compound; space group; case; experimental value; theory; remark; result
Ag1 Cr2 O6 Y1; Pmn2_1, No. 31; -; -; PBE+U; -; largest spin moment on one atom 2.770 μB
Ni1 Ru1; Pm-3m, No. 221; -; -; WC; doubtful: it includes the strain energy of another functional's geometry; energy relative to the P3m1 structure 123.5 meV/atom
In1 O3 Sc1; P3m1, No. 156; -; -; DFT (r2SCAN); -; calculated band gap 1.6 eV
GeBiSbSe4; -; sheet; -; DFT-PBE; doubtful: so small a gap may close between the k-points; calculated band gap 0.0 eV
HgZn5S6; Pm; -; -; DFT (LDA); -; hole mass (harmonic mean over directions) 0.384 m_e
HgGeSb2; R3m; +1.6% uniaxial strain along [0001]; -; MACE-MPA-0 (machine-learned potential); -; volume 34 Å³ per atom
Nb1 O4 Ru1; Cmmm, No. 65; +3.6% axial strain in the [100] direction; -; DFT (LDA); -; "longest distance from Ru to its first shell of neighbours 2.000 Å; mean transverse strain -1.211 %"
L12 Pt3Sn; -; pressurized to 2 GPa; Pt3Sn (Pm-3m) at ambient pressure: volume 16.00 Å³/atom (diffraction); DFT (LDA); -; volume 16 Å³ per atom
Mg1 O6 Zn5; P3m1, No. 156; +1.5% biaxial strain parallel to (10-10); -; DFT-PBEsol; -; "lattice constant c 15.83 Å; density 5.150 g/cm³; mean distance to the nearest neighbour 1.981 Å; shortest distance from Mg to its first shell of neighbours 1.966 Å; longest distance from Mg to its first shell of neighbours 1.996 Å; strain normal to the (10-10) plane -1.665 %"
Ga1 N2 Y1; P-4m2, No. 115; cell parameters taken from InGaN2; -; PET-MAD-S 1.6 (machine-learned potential); -; lowest optical phonon at the zone centre (negative if imaginary) 171.4 cm⁻¹
Na3SbO3; I-43m; at 3 GPa; -; DFT-PBEsol; -; volume 14 Å³ per atom
Al3GaSb4; P-43m; at 3 GPa; -; DFT-PBE; -; volume 29 Å³ per atom
B4 Cd1 H16 Mn1; Cmm2, No. 35; cell parameters taken from MgCdB4H16; -; WC; -; largest spin moment on one atom 4.350 μB
Cd4 S3 Te1; P3m1, No. 156; -; -; DFT (r2SCAN); -; lowest optical phonon at the zone centre (negative if imaginary) 24.66 cm⁻¹
CaAgAs; P-62m; +0.8% biaxial strain in the (0001) plane; -; PBE+D3(BJ); -; calculated band gap 0.0 eV
As2 Ga6 P1 Sb3; Pm, No. 6; -; -; DFT-PBEsol; -; "shear modulus (Hill average) 35.04 GPa; Young's modulus (Hill average) 88.02 GPa"
As1 In2 Sb1; P-4m2, No. 115; +3% biaxial strain parallel to (001); -; DFT (LDA); -; mean in-plane stress, positive in tension 1.831 GPa
face-centered cubic Au; -; -; C44 42 GPa (fcc); DFT-PBEsol; -; elastic constant C44 35.45 GPa
cuprite-type Ag2O; -; -; Debye temperature 90 K; DFT-PBE; -; "longitudinal speed of sound in a polycrystal 3.238 km/s; transverse speed of sound in a polycrystal 0.483 km/s; elastic Debye temperature 62.16 K"
Pb2SeTe; P4mm; +1% uniaxial strain along [001]; -; GFN1-xTB (tight binding); -; volume 29 Å³ per atom
Ca2 Cd1 Cu1 S4; P4/mmm, No. 123; -; -; DFT-PBE; -; density of states within about 0.2 eV of the Fermi level 0.334 states/eV per atom
Al1 Au1; Pm-3m, No. 221; -; Al1 Au1 (β): formation enthalpy -77.4 kJ/mol, or -0.401 eV/atom; r2SCAN+D3(BJ); -; formation energy -0.2 eV per atom
B2 CoAl; Pm-3m, No. 221; -; Debye temperature 630 K (calorimetric, adiabatic low-temperature calorimetry); DFT (r2SCAN); -; "elastic constant C44 163.0 GPa; Poisson's ratio (Hill average) 0.225; longitudinal speed of sound in a polycrystal 7.715 km/s; transverse speed of sound in a polycrystal 4.594 km/s; elastic Debye temperature 676.1 K"
Co3 Fe2 Pt3; P4mm, No. 99; +1.6% biaxial strain parallel to (001); -; MACE-MPA-0 (machine-learned potential); -; "energy relative to the unstrained cell 4.722 meV/atom; mean in-plane stress, positive in tension 3.262 GPa"
Ge2InSb3Se8; C222; on the lattice of Ge2BiSb3Se8; -; DFT-PBEsol; -; calculated band gap 0.0 eV
Fe1 Mo1; P4/mmm, No. 123; -; -; DFT (r2SCAN); -; net magnetic moment 1.0 μB per atom
Mn1 Rb1 Te2; I-4m2, No. 119; +3% biaxial strain parallel to (001); -; DFT (LDA); -; "density of states within about 0.2 eV of the Fermi level 0.408 states/eV per atom; mean Fermi velocity 3.818 10⁵ m/s; spin polarisation near the Fermi level 90.93 %; largest spin moment on one atom 3.909 μB; mean in-plane stress, positive in tension 0.514 GPa"
MoS2; -; sheet; -; DFT (r2SCAN); -; calculated band gap 1.7 eV
H6 K2 Pt1; Fm-3m, No. 225; -; -; DFT-PBEsol; -; static dielectric constant 6
Al2 Rh1; P4/mmm, No. 123; -; -; DFT-PBE; -; "lattice constant a 4.265 Å; lattice constant c 2.803 Å; density 5.109 g/cm³; mean distance to the nearest neighbour 2.552 Å; shortest distance from Al to its first shell of neighbours 2.552 Å; longest distance from Al to its first shell of neighbours 3.016 Å"
Be3 Co1 O4; Amm2, No. 38; -; -; DFT-PBE; not the ground state; "density 3.651 g/cm³; mean distance to the nearest neighbour 1.668 Å; lattice constant a 2.765 Å; lattice constant b 6.749 Å; lattice constant c 7.310 Å; mean distance from the Co site to its 4 nearest neighbours 1.929 Å"
face-centered cubic Rh; -; -; volume 13.75 Å³/atom (diffraction); PET-OMat-S (machine-learned potential); -; volume 14 Å³ per atom